GGA-PBE gives the (10-10) CoFe surface in R-3m (5.7 Å thick film) an electronic DOS in a window of about ±0.2 eV centered on the Fermi energy of 1.092 states/eV per atom, a spin polarization ratio near the Fermi energy of -61.97 % and a largest on-site spin moment of 2.733 μB.
rev-vdW-DF2 predicts that the (11-20) WC-type NbN surface (8.8 Å thick film) has an electronic DOS in a window of about ±0.2 eV centered on the Fermi energy of 0.564 states/eV per atom.
r²SCAN gives LiAl in R-3m (+2% biaxial strain in the (111) plane) an electronic DOS in a window of about ±0.4 eV centered on the Fermi energy of 0.141 states/eV per atom.
GGA-PBEsol gives the (100) Ga3Al2AsSb4 surface in Imm2 (8.6 Å thick film) a specific surface energy of 0.60 J m-2.
PBE+D3(BJ) gives Al5In3O12 in P1 (remark: doubtful: it includes the strain energy of another functional's geometry) a heat of formation of -2.43 eV atom⁻¹.
rSCAN gives ZnAl4HfN6 in Cm (remark: doubtful: it includes the strain energy of another functional's geometry) a heat of formation of -1.43 eV atom⁻¹.
GGA-PBE gives Vac_Nb^{0} (site 1 of 2) in CaZrNb2O8 in C2 (periodic cell with 24 atoms) a theoretical max. energy gap near EF of 2.042 eV and a theoretical energy gap between occupied and unoccupied states of 0.000 eV.
GGA-PBEsol predicts that MgZn5Te6 in P1 has an a-axis length of 4.315 angstrom, a b lattice parameter of 7.111 angstrom and a c-axis length of 11.47 angstrom.
PET-OMat-S (machine-learned potential) predicts that Sn2Sb2SeTe4 in Cm has a V/N of 33.9 Å³/atom.
EAM (force field) gives Fe6Co5Ni in Pmmm a bulk modulus B of 177 GPa.
MACE-MPA-0 (machine-learned potential) predicts that Pb2ZrTiO6 in I4/m has a V/N of 13.6 Å³/atom.
r²SCAN predicts that Rb2KAsCl3F3 in Fmm2 (remark: doubtful: the cell and its end members may not have kept one structure) has a mixing energy relative to Rb2KAsF6 and Rb2KAsCl6 in the Fm-3m structure of 1.470 meV atom⁻¹.
GGA-PBE gives the (010) ZrTiC2 surface in Pmmn (4.6 Å thick film) a specific surface energy of 1.59 J m-2.
PBE+D3(BJ) predicts that In2AlSb2As in P3m1 has a theoretical energy gap between occupied and unoccupied states of 0.000 eV.
rev-vdW-DF2 predicts that Sb_Pt (next to 2 S and 4 Se) in Pt2SSe3 in Pm (substituted fraction x = 1/8) has an a-axis length of 5.094 angstrom, a b lattice parameter of 3.749 angstrom, a c-axis length of 6.489 angstrom, a mean dopant-site bond length (CN = 6) of 2.698 angstrom and a lattice volume change on a per-atom basis of 3.356 %.
PW91 predicts that B2 NiAl in Pm-3m (remark: doubtful: it includes the strain energy of another functional's geometry) has a heat of formation of -0.68 eV atom⁻¹. In the lab, NiAl (Pm-3m) shows a formation enthalpy of -118 kJ/mol, or -0.611 eV/atom.
GGA-PBEsol predicts that Ba_K in K2NaCl3 in P-3m1 (substituted fraction x = 1/8) (remark: doubtful) has a c-axis length of 10.62 angstrom.
optB88-vdW predicts that Vac_O^{0} (site 2 of 2) in PbSnO3 in Cmcm (30-atom cell, chemical potentials of the pure elements) (remark: doubtful: it includes the strain energy of another functional's geometry) has a formation energy E_f of 4.09 eV.
rev-vdW-DF2 predicts that Sc_Ti in TiPtSe4 in P-3m1 (substituted fraction x = 1/4) (remark: doubtful: it includes the strain energy of another functional's geometry) has a substitution energy E_sub of -1.05 eV.
PET-OMat-S (machine-learned potential) predicts that Ni3Sn2Bi2 in C2/m (remark: without LO-TO splitting) has a highest optical phonon frequency at Γ of 204 cm^-1.
r²SCAN predicts that SiCO4 in C222_1 has a theoretical band gap Eg of 7.42 eV.
GGA-PBEsol gives KLaTi2O6 in I-42m an a-axis length of 5.463 angstrom, a c-axis length of 7.843 angstrom, a crystal density of 5.246 g/cm³, a mean nearest-neighbour distance of 2.078 angstrom and a shortest nearest-neighbor distance of 1.954 angstrom.
GGA-PBE predicts that In_Cu in BaLaCuBO5 in P4bm (substituted fraction x = 1/4) has an electronic DOS in a window of about ±0.4 eV centered on the Fermi energy of 0.046 states/eV per atom.
SevenNet-l3i5 (machine-learned potential) gives BaSrHf2O6 in Cmmm a Voigt–Reuss–Hill shear modulus of 93.42 GPa, an isotropic Young's modulus in the Voigt–Reuss–Hill (VRH) scheme of 232.9 GPa, a maximum zone-centre vibrational frequency of the computational cell of 774.6 cm^-1, a Poisson's ratio (Voigt–Reuss–Hill average) of 0.247, a polycrystalline longitudinal sound velocity of 5.980 km s⁻¹ and a shear sound speed (polycrystalline) of 3.467 km s⁻¹.
WC predicts that ScInGa2O6 in R3 has an electron effective mass of 0.29 m_e.
DFT-LDA gives Ge3C2 in Cm an average bond length from C to its 4 closest atoms of 1.909 angstrom.
GGA-PBE predicts that a slab model of the (11-20) surface of HfZr (~10 Å thick, outermost Hf replaced by Ga) has a WF of 3.60 eV.
GGA-PBEsol gives the (001) surface of NiFe in C2/m (12.8 Å film) a mean nearest-neighbour distance of 2.393 angstrom, a slab thickness between the outermost nuclei of 11.40 angstrom and a shortest nearest-neighbor distance of 2.368 angstrom.
MACE-MPA-0 (machine-learned potential) gives the (010) HfSnS4 surface in Pc (12.6 Å thick film) a specific surface energy of 0.30 J m-2.
PET-OMat-S (machine-learned potential) gives the (100) surface of chalcostibite CuSbS2 in Pnma (12.0 Å film) a specific surface energy of 0.37 J m-2.
GGA-PBEsol predicts that In3AlSe4 in I-42m has a theoretical band gap Eg of 0.00 eV.
DFT-LDA predicts that a 2D slab of α-PbO (4 monolayers) has a theoretical minimum direct band gap of 1.898 eV. Measurements on bulk PbO (P4/nmm) find a smallest direct gap of 2.84 eV (300 K, optical absorption).